Mo₂Ta₂S₇Se in #156; PBE+D3(BJ); cell length a 3.241 angstrom; unit cell dimension c 24.20 angstrom
GeBi2S2Te2, Se substituting for S (6-fold site) in a sheet, 1 in 8; PBEsol; cell length a 4.098 angstrom; thickness excluding van der Waals radii 10.52 angstrom; mean distance between the dopant and its 6 nearest neighbours 3.023 angstrom; relative change in area per atom 0.355 %
B2 KBr; PBE; cell length a 4.041 angstrom; density ρ 2.996 g/cm3; mean nearest-neighbour distance 3.499 angstrom; mean K–neighbor distance (8 nearest neighbors) 3.499 angstrom; vs measured: KBr (Fm-3m): density 2.756 g/cm³ (single crystal)
Ga₄Al₂N₅P in #156, N-site O (site 5 of 5), 5% O; PBE; cell length a 3.297 angstrom; unit cell dimension c 16.25 angstrom; mean distance between the dopant and its 4 nearest neighbours 2.033 angstrom; atomic volume change ΔΩ/Ω_0 0.806 %
HfSn₃O₈ in #12; PBE; cell length a 9.680 angstrom; lattice parameter b 6.488 angstrom; unit cell dimension c 4.841 angstrom; cell angle beta (conventional cell) 90.17 deg
ordered Hf₀.₂₅Zr₀.₇₅O₂ in #38; PBEsol; cell length a 3.579 angstrom; lattice parameter b 7.155 angstrom; unit cell dimension c 10.33 angstrom
BaTaO3 in Pm-3m; PBEsol; cell length a 4.070 angstrom; density ρ 9.020 g/cm3; mean nearest-neighbour distance 2.204 angstrom; mean Ta–neighbor distance (6 nearest neighbors) 2.035 angstrom
CoAl, (110) thin film, about 8 Å thick; PBEsol; cell length a 2.830 angstrom; lattice parameter b 4.002 angstrom; mean nearest-neighbour distance 2.412 angstrom; thickness excluding van der Waals radii 6.174 angstrom
fluorite-type CoSi₂ in #225, Co-site Ru, 1 in 8; PBEsol; cell length a 5.366 angstrom; mean distance between the dopant and its 8 nearest neighbours 2.411 angstrom; atomic volume change ΔΩ/Ω_0 2.247 %
LaCrGe₃ in #194, Cr-site W, 16.7% W; PBEsol; cell length a 6.147 angstrom; unit cell dimension c 5.678 angstrom; mean distance between the dopant and its 6 nearest neighbours 2.559 angstrom; atomic volume change ΔΩ/Ω_0 1.157 %
MgZnAl₄O₈ in #1, Al-site Sn (site 4 of 4), 1 in 8; PBE; cell length a 3.162 angstrom; lattice parameter b 5.479 angstrom; unit cell dimension c 8.693 angstrom; mean distance between the dopant and its 6 nearest neighbours 2.231 angstrom; atomic volume change ΔΩ/Ω_0 4.717 %
HgZn2SeTe2 in Imm2; PBEsol; cell length a 4.286 angstrom; lattice parameter b 4.314 angstrom; unit cell dimension c 18.27 angstrom; density ρ 6.542 g/cm3; mean nearest-neighbour distance 2.588 angstrom; min. internuclear distance 2.494 angstrom
Li2NbOsO6 in R-3; PBEsol; cell length a 5.139 angstrom; unit cell dimension c 13.61 angstrom
anti-CdI2-type Ag₂F; PBE; cell length a 3.046 angstrom; unit cell dimension c 5.790 angstrom; density ρ 8.379 g/cm3; mean nearest-neighbour distance 2.505 angstrom; min. internuclear distance 2.505 angstrom; vs measured: a = 2.989 Å (anti-CdI2 type), density 8.57 g/cm³
Ru₂PtCoAl₂ in #99; PBE; cell length a 2.914 angstrom; unit cell dimension c 9.548 angstrom; density ρ 10.45 g/cm3; mean nearest-neighbour distance 2.550 angstrom; min. internuclear distance 2.516 angstrom
AlSb in #216; PBE; cell length a 6.218 angstrom; density ρ 4.109 g/cm3; mean nearest-neighbour distance 2.693 angstrom; mean Al–neighbor distance (4 nearest neighbors) 2.693 angstrom; vs measured: a = 6.136 Å (sphalerite, 298 K), density 4.218 g/cm³ (sphalerite)
L10 NiFe in P4/mmm; PBEsol; cell length a 2.466 angstrom; unit cell dimension c 3.534 angstrom; density ρ 8.848 g/cm3; mean nearest-neighbour distance 2.466 angstrom; min. internuclear distance 2.466 angstrom; vs measured: a = 2.533, c = 3.582 Å (diffraction); NiFe (tetrataenite, P4/mmm): density 8.28 g/cm³
MgAuF₃ in #221; PBEsol; cell length a 3.930 angstrom; density ρ 7.613 g/cm3; mean nearest-neighbour distance 2.128 angstrom; mean Au–neighbor distance (12 nearest neighbors) 2.779 angstrom
ScGa₂AlO₆ in #146; PBE; cell length a 5.093 angstrom; unit cell dimension c 13.59 angstrom
SnS2 in Fd-3m; PBEsol; cell length a 10.34 angstrom
ordered Ga₀.₅Al₀.₅N in #156, Al-site Sc (site 1 of 3), 1 in 12; PBE; cell length a 3.190 angstrom; unit cell dimension c 15.46 angstrom; mean distance between the dopant and its 4 nearest neighbours 2.056 angstrom; atomic volume change ΔΩ/Ω_0 1.448 %
In₂GaAsSb₂ in #31, As-site Sn, 1 in 4; PBEsol; cell length a 4.422 angstrom; lattice parameter b 13.25 angstrom; unit cell dimension c 6.327 angstrom; mean distance between the dopant and its 4 nearest neighbours 2.727 angstrom; atomic volume change ΔΩ/Ω_0 1.820 %
YPb₂VO₆ in #38; PBEsol; cell length a 7.506 angstrom; lattice parameter b 6.191 angstrom; unit cell dimension c 6.563 angstrom; density ρ 7.079 g/cm3; mean nearest-neighbour distance 1.975 angstrom; min. internuclear distance 1.676 angstrom
Hf₅Co₄Ni in #123, Hf-site Sc (site 3 of 3), 10% Sc; PBEsol; cell length a 3.099 angstrom; unit cell dimension c 15.65 angstrom; mean distance between the dopant and its 8 nearest neighbours 2.701 angstrom; atomic volume change ΔΩ/Ω_0 -0.398 %
BaLaGaO4 in I4mm; PBE; cell length a 3.971 angstrom; unit cell dimension c 13.00 angstrom
HfZrTi₂O₈ in #6, O-site N (site 7 of 8), 1 in 16; r2SCAN; cell length a 6.278 angstrom; lattice parameter b 3.875 angstrom; unit cell dimension c 9.289 angstrom; mean distance between the dopant and its 2 nearest neighbours 1.978 angstrom; atomic volume change ΔΩ/Ω_0 1.078 %
SnCdTe₂ in #166; PBEsol; cell length a 4.365 angstrom; unit cell dimension c 21.05 angstrom; density ρ 6.976 g/cm3; mean nearest-neighbour distance 3.046 angstrom; min. internuclear distance 3.022 angstrom
ordered MgS₀.₇₅Te₀.₂₅ in #156, S-site Cl (site 3 of 3), 16.7% Cl; PBEsol; cell length a 4.164 angstrom; unit cell dimension c 13.75 angstrom; mean distance between the dopant and its 4 nearest neighbours 2.768 angstrom; atomic volume change ΔΩ/Ω_0 3.686 %
BN, B-site Al in a sheet, 1 in 16; LDA; cell length a 2.507 angstrom; thickness excluding van der Waals radii 1.036 angstrom; mean distance between the dopant and its 3 nearest neighbours 1.720 angstrom; relative change in area per atom 1.632 %
WSiC₂ in #156, W-site Fe, 11.1% Fe; PBEsol; cell length a 3.082 angstrom; unit cell dimension c 5.542 angstrom; mean distance between the dopant and its 4 nearest neighbours 1.964 angstrom; atomic volume change ΔΩ/Ω_0 -1.136 %
CaB₂H₈ in #84; PBEsol; cell length a 6.561 angstrom; unit cell dimension c 4.311 angstrom; vs measured: a = 6.947, c = 4.366 Å (β)
ordered Mg₀.₅Zn₀.₅O in #141; PBEsol; cell length a 4.236 angstrom; unit cell dimension c 8.514 angstrom; density ρ 5.291 g/cm3; mean nearest-neighbour distance 2.101 angstrom; min. internuclear distance 2.095 angstrom